Formula, Space group, System, Functional, V/N [Å³ per atom], experiment
RuOsSi2, P4/mmm, -, PBEsol, 12.5, -
Nb, Im-3m, at 6 GPa, PET-OMat-S (machine-learned potential), 17.7, Nb (Im-3m) at ambient pressure: volume = 17.98 Å³/atom (diffraction)
B1 CaO, -, -, PBE+D3(BJ), 13.7, volume = 13.91 Å³/atom (diffraction)
NaCl-type CHf, -, biaxially strained by +1% in the (001) plane, PBEsol+SOC, 12.4, -
delta-AlLiO₂, -, -, MACE-MPA-0 (machine-learned potential), 8.1, "AlLiO2 (P41212): volume = 10.43 Å³/atom (345 K, diffraction)"
MoN₂W, Imm2, -, r2SCAN, 10.1, -
rocksaline MgMoN₂, -, at p = 16 GPa, PET-OMat-S (machine-learned potential), 9.3, "MgMoN2 (P63/mmc) at ambient pressure: volume = 9.68 Å³/atom (298 K, diffraction)"
TaVC2, P-6m2, -, PET-OMat-S (machine-learned potential), 12.1, -